Task: estimate the HISS result for MgCdZn2S4 (P-42m).
Answer: computed E_gap 3.70 eV

Q: What does DFT-HSE06 give for Sc2Zn (I4/mmm)?
A: The computed E_gap is 0.00 eV.

Task: estimate the HSE12+SOC result for TiTaGe (I4/mmm).
Answer: computed E_gap 0.00 eV

Q: What does DFT-HSE06 give for TiAgF6 (P-1)?
A: The computed E_gap is 2.61 eV.

Task: estimate the B1WC result for MnSiO3 (Pmma) (remark: not the ground state).
Answer: computed E_gap 2.25 eV

Task: estimate the rVV10 result for HfTaSeTe3 (P1).
Answer: computed E_gap 0.00 eV

Task: estimate the HSE12 result for Y3Zr3Sb2As4 (P-1).
Answer: computed E_gap 0.00 eV

Q: What does N12 give for ordered Mg0.25Hg0.75Te (P-4m2)?
A: The computed E_gap is 0.00 eV.

Task: estimate the DFT-HSE06 result for CsZnTlCl4 (I4mm).
Answer: computed E_gap 4.72 eV

Q: What does DFT-HSE06 give for ordered MgSi0.5Ge0.5As2 (I-4)?
A: The computed E_gap is 1.86 eV.

Task: estimate the DFT-HSE06 result for Ag2ZnSiS2TeSe (P1).
Answer: computed E_gap 1.56 eV

Q: What does DFT-HSE06 give for Ir2Hg5 (C2/m)?
A: The computed E_gap is 0.00 eV.

Q: What does vdW-DF-cx give for La6MoO12 (R-3) (at 6 GPa)?
A: The computed E_gap is 2.45 eV.

Task: estimate the DD-RSH-CAM result for 4H-ZnS (pressure: 2.5 GPa).
Answer: computed E_gap 4.07 eV
In experiments on ZnS (4H, P63mc) at ambient pressure, the band gap is 3.85 eV.

Task: estimate the DFT-HSE06 result for LiBeAs (P6_3mc).
Answer: computed E_gap 1.97 eV

Task: estimate the DD-PBE0 result for monoclinic HfO2 ((010)-plane biaxial strain: +2%, cell clamped out of plane).
Answer: computed E_gap 6.04 eV
Experimentally, unstrained HfO2 (P21/c) has a band gap of 5.9 eV.

Q: What does DFT (LDA) give for ordered In0.375Al0.625P0.75Sb0.25 (R3m)?
A: The computed E_gap is 0.00 eV.

Q: What does r2SCAN+D3(BJ) give for AsSI (P3m1) (with the lattice vectors of SbSI)?
A: The computed E_gap is 1.55 eV.

Q: What does DFT-r2SCAN give for Cd5HgSSe5 (R3)?
A: The computed E_gap is 0.84 eV.

Q: What does MS-PBEl give for ScLiGaAl (Pmmm)?
A: The computed E_gap is 0.00 eV.

Task: estimate the DFT-HSE06 result for TaRuAgNi (Pmmm).
Answer: computed E_gap 0.00 eV

Task: estimate the HISS result for BePbGe2P4 (I-4) (on the lattice of BeCdGe2P4).
Answer: computed E_gap 0.00 eV

Q: What does DFT-PBEsol give for Fe3GaAl2 (P4/mmm) (-2.4% biaxial strain parallel to (001))?
A: The computed E_gap is 0.00 eV.

Task: estimate the r2SCANh result for Cs2HfBr6 (P-3m1).
Answer: computed E_gap 4.36 eV